{"formula": "K6OTe2", "sg": "No. 164", "xc": "PET-OMat-S (machine-learned potential)", "remark": "without LO-TO splitting", "highest-frequency Γ mode without LO–TO splitting [cm^-1]": 272}
{"formula": "scheelite-type LuVO4", "sg": "I41/a", "case": "-1% biaxial strain in the (110) plane", "xc": "PBEsol", "remark": "without LO-TO splitting", "highest-frequency Γ mode without LO–TO splitting [cm^-1]": 836, "expt.": "unstrained LuVO4 (I41/a): highest zone-centre phonon = 830 cm⁻¹ (Raman)"}
{"formula": "GaIn4As3P2", "sg": "No. 160", "xc": "SG4", "remark": "without LO-TO splitting", "highest-frequency Γ mode without LO–TO splitting [cm^-1]": 320}
{"formula": "Hf3ZrSe5Te3", "sg": "No. 156", "xc": "r2SCAN+rVV10", "remark": "without LO-TO splitting", "highest-frequency Γ mode without LO–TO splitting [cm^-1]": 249}
{"formula": "ordered In0.6Al0.4P", "sg": "No. 119", "case": "(001) plane strained biaxially by -1%", "xc": "r2SCAN", "remark": "without LO-TO splitting", "highest-frequency Γ mode without LO–TO splitting [cm^-1]": 438}
{"formula": "AlC2", "sg": "No. 191", "case": "keeping the AlB2 lattice", "xc": "PET-OMat-S (machine-learned potential)", "remark": "without LO-TO splitting", "highest-frequency Γ mode without LO–TO splitting [cm^-1]": 286}
{"formula": "C11b Ti2Pd", "case": "uniaxial strain ε = -2.25% along [100]", "xc": "EAM (force field)", "remark": "without LO-TO splitting", "highest-frequency Γ mode without LO–TO splitting [cm^-1]": 252}
{"formula": "GeS2", "sg": "P3121", "case": "+0.75% biaxial strain in the (0001) plane", "xc": "optB88-vdW", "remark": "without LO-TO splitting", "highest-frequency Γ mode without LO–TO splitting [cm^-1]": 372}
{"formula": "ZrNbAl", "sg": "P63/mmc", "xc": "HSE06", "remark": "without LO-TO splitting", "highest-frequency Γ mode without LO–TO splitting [cm^-1]": 353}
{"formula": "Rb3YCl6", "sg": "No. 148", "xc": "r2SCAN+D3(BJ)-ATM", "remark": "without LO-TO splitting", "highest-frequency Γ mode without LO–TO splitting [cm^-1]": 270}
{"formula": "wurtzite ZnTe", "sg": "P63mc", "case": "+3% biaxial strain in the (11-20) plane, other dimensions held", "xc": "bond-order (force field)", "remark": "without LO-TO splitting", "highest-frequency Γ mode without LO–TO splitting [cm^-1]": 226, "expt.": "unstrained ZnTe (zinc blende, F-43m): highest zone-centre phonon = 177 cm⁻¹ (single crystal, 300 K, off-resonance Raman)"}
{"formula": "NbSi3C4", "sg": "No. 156", "xc": "PBEsol", "remark": "without LO-TO splitting", "highest-frequency Γ mode without LO–TO splitting [cm^-1]": 835}
{"formula": "V2Pd", "sg": "Fd-3m", "xc": "PET-OMat-S (machine-learned potential)", "remark": "without LO-TO splitting", "highest-frequency Γ mode without LO–TO splitting [cm^-1]": 348}
{"formula": "tin telluride", "sg": "No. 166", "case": "(0001) plane strained biaxially by -0.75%", "xc": "optPBE-vdW", "remark": "without LO-TO splitting", "highest-frequency Γ mode without LO–TO splitting [cm^-1]": 163}
{"formula": "Nb3CrC4", "sg": "No. 221", "xc": "LDA", "remark": "without LO-TO splitting", "highest-frequency Γ mode without LO–TO splitting [cm^-1]": 641}
{"formula": "MgZn4S3Te2", "sg": "No. 44", "case": "uniaxial strain ε = -2% along [100]", "xc": "PBEsol", "remark": "without LO-TO splitting", "highest-frequency Γ mode without LO–TO splitting [cm^-1]": 354}
{"formula": "PCl2Br", "sg": "No. 1", "xc": "rVV10", "remark": "without LO-TO splitting", "highest-frequency Γ mode without LO–TO splitting [cm^-1]": 429}
{"formula": "NaBaSF", "sg": "No. 129", "xc": "N12", "remark": "without LO-TO splitting", "highest-frequency Γ mode without LO–TO splitting [cm^-1]": 318}
{"formula": "HfMoB4", "sg": "No. 71", "xc": "MACE-MPA-0 (machine-learned potential)", "remark": "without LO-TO splitting", "highest-frequency Γ mode without LO–TO splitting [cm^-1]": 823}
{"formula": "Cd2Sn2S3Se", "sg": "No. 8", "case": "keeping the Sn2Pb2S3Se lattice", "xc": "PBEsol", "remark": "without LO-TO splitting", "highest-frequency Γ mode without LO–TO splitting [cm^-1]": 241}
{"formula": "CsRbSn2O3", "sg": "No. 166", "xc": "HISS", "remark": "without LO-TO splitting", "highest-frequency Γ mode without LO–TO splitting [cm^-1]": 730}
{"formula": "In7N3As3Sb", "sg": "No. 44", "case": "uniaxial strain ε = -0.8% along [001]", "xc": "PBEsol", "remark": "without LO-TO splitting", "highest-frequency Γ mode without LO–TO splitting [cm^-1]": 482}
{"formula": "KAuTe", "sg": "No. 216", "xc": "PET-MAD-S 1.6 (machine-learned potential)", "remark": "without LO-TO splitting", "highest-frequency Γ mode without LO–TO splitting [cm^-1]": 161}
{"formula": "TiRhSi", "sg": "No. 62", "xc": "PBEsol", "remark": "without LO-TO splitting", "highest-frequency Γ mode without LO–TO splitting [cm^-1]": 419}
{"formula": "W2Nb", "sg": "Cmmm", "case": "on the lattice of W2Re", "xc": "HSE06", "remark": "without LO-TO splitting", "highest-frequency Γ mode without LO–TO splitting [cm^-1]": 291}
{"formula": "NaLuPo2", "sg": "R-3m", "case": "+2.4% uniaxial strain along [11-20]", "xc": "r2SCAN", "remark": "without LO-TO splitting", "highest-frequency Γ mode without LO–TO splitting [cm^-1]": 146}
{"formula": "CdRhNiTl", "sg": "F-43m", "xc": "r2SCAN", "remark": "without LO-TO splitting", "highest-frequency Γ mode without LO–TO splitting [cm^-1]": 173}
{"formula": "barium bismuth oxyborate", "sg": "No. 12", "xc": "SevenNet-l3i5 (machine-learned potential)", "remark": "without LO-TO splitting", "highest-frequency Γ mode without LO–TO splitting [cm^-1]": 1204}
{"formula": "Co3Si", "sg": "No. 194", "case": "uniaxial strain ε = -1.2% along [0001]", "xc": "r2SCAN", "remark": "without LO-TO splitting", "highest-frequency Γ mode without LO–TO splitting [cm^-1]": 391}
{"formula": "Pb2GeSSe5", "sg": "No. 156", "case": "keeping the Sn2GeSSe5 lattice", "xc": "r2SCAN+rVV10", "remark": "without LO-TO splitting", "highest-frequency Γ mode without LO–TO splitting [cm^-1]": 318}
{"formula": "sulfur mononitride", "sg": "No. 14", "case": "under 3 GPa pressure", "xc": "rVV10", "remark": "without LO-TO splitting", "highest-frequency Γ mode without LO–TO splitting [cm^-1]": 910}
{"formula": "FeNiCu2", "sg": "No. 119", "xc": "r2SCAN", "remark": "without LO-TO splitting", "highest-frequency Γ mode without LO–TO splitting [cm^-1]": 270}